Computed values

- La8P2Te4SeS (space group C2/m): r²SCAN heat of formation -2.02 eV/atom
- Si3Ge5 (space group R3m), -1.5% biaxial strain in the (0001) plane: B3PW91 calculated band gap 1.37 eV
- AlWMo<sub>2</sub> (space group P4/mmm, No. 123): r²SCAN bulk modulus B<sub>0</sub> 236 GPa
- TiHf<sub>3</sub>S<sub>8</sub>, ultrathin sheet, -1.5% in-plane biaxial strain: HSE06 calculated band gap 1.42 eV
- Fe<sub>5</sub>Co (space group Amm2, No. 38), +2.4% strain applied along the [100] axis: PBEsol (remark: doubtful) average volume per atom 10.1 Å3/atom
- MnCs<sub>2</sub>Br<sub>4</sub> (space group I4/mmm, No. 139): r²SCAN (remark: not the ground state; doubtful) electron effective mass m* 1.25 m₀
- CH<sub>3</sub>F<sub>2</sub>NOS (space group P-1, No. 2), at 0.5 GPa: rev-vdW-DF2 (remark: doubtful) m<sub>h</sub>* (harmonic average over directions) 5.836 m₀
- AgGdO<sub>2</sub> (space group R-3m, No. 166): HSE06 net magnetic moment μ 1.75 μB per atom
- C<sub>5</sub>H<sub>10</sub>N<sub>2</sub>O<sub>7</sub>P<sub>2</sub> (space group P-1, No. 2): r2SCAN+D4 average volume per atom 8.9 Å3/atom [experiment: volume = 9.14 Å³/atom (298 K, diffraction)]
- CO2 (space group R-3m), at 1 GPa: rVV10 median photon energy of the optical transitions 9.016 eV
- CePt2Zn3 (space group P6/mmm), -3% biaxial strain in the (0001) plane, other dimensions held: PBEsol mean NN distance 2.634 Å, shortest Zn–neighbor distance in the first coordination shell 2.553 Å, maximum distance from Zn to its first-shell neighbors 2.598 Å
- AlS2 (space group P-1): r2SCAN+D3(BJ) a 3.657 Å, b-axis length 5.161 Å, c 7.337 Å, density ρ 2.270 g/cm3, mean NN distance 2.197 Å
- NiCoFe<sub>2</sub>Ge<sub>8</sub> (space group Immm, No. 71), (010) plane strained biaxially by -0.8%: AM05 net magnetic moment μ 0.09 μB per atom
- GePb8C (space group R3m): r²SCAN density ρ 8.266 g/cm3, mean NN distance 2.722 Å, a 4.543 Å, c 58.76 Å, average first-shell bond length around the Pb site 2.889 Å
- RhNi3Al4 (space group P4/mmm): PBEsol bulk modulus B<sub>0</sub> 181 GPa
- MoW<sub>4</sub>Nb<sub>5</sub> (space group P4/mmm, No. 123): HSE06 C<sub>33</sub> 389.3 GPa, C<sub>44</sub> 34.89 GPa, isotropic Poisson ratio (VRH) 0.392, aggregate compressional wave velocity V<sub>P</sub> 5.014 km/s, S-wave velocity of the polycrystalline material 2.113 km/s, Debye temperature derived from elastic moduli 278.8 K
- CoTa<sub>3</sub> (space group Cmcm, No. 63): PBEsol Debye temperature derived from elastic moduli 248.4 K
- Al4BPAs4 (space group Imm2), on the lattice of Ga4BPAs4: HSE06 calculated band gap 1.37 eV
- Ca2FePbO6 (space group I4/m): HSE06 (remark: not the ground state; doubtful: it includes the strain energy of another functional's geometry) heat of formation -1.74 eV/atom
- Cu<sub>3</sub>Pt<sub>2</sub>Co<sub>2</sub> (space group C2/m, No. 12), (001) plane strained biaxially by +0.75%: EAM (force field) energy relative to the unstrained structure 1.059 meV per atom, average in-plane stress (σ<sub>xx</sub> + σ<sub>yy</sub>)/2 (tensile > 0) 1.854 GPa
- VMnPd6 (space group P4/mmm), at 10 GPa: OFR2 near-Fermi-level density of states (DOS, window half-width ≈ 0.2 eV) 0.551 states/eV per atom, spin polarization near the Fermi level 8.87 %, highest spin moment of any atom 3.967 μ_B
- hexagonal WO3 (space group P6/mmm): DD-PBE0 calculated band gap 1.50 eV [experiment: WO3 (hexagonal, P6/mmm): band gap = 2.74 eV (nanostructure, UV-vis diffuse reflectance)]
- ZnPbSbF (space group P4/nmm, No. 129): SevenNet-0 (machine-learned potential) bulk modulus B<sub>0</sub> 44 GPa
- AuCaSb (space group P6<sub>3</sub>mc, No. 186), (10-10) plane strained biaxially by +1.6%: WC average volume per atom 24.2 Å3/atom [experiment: unstrained AuCaSb (P63/mmc): volume = 23.85 Å³/atom (diffraction)]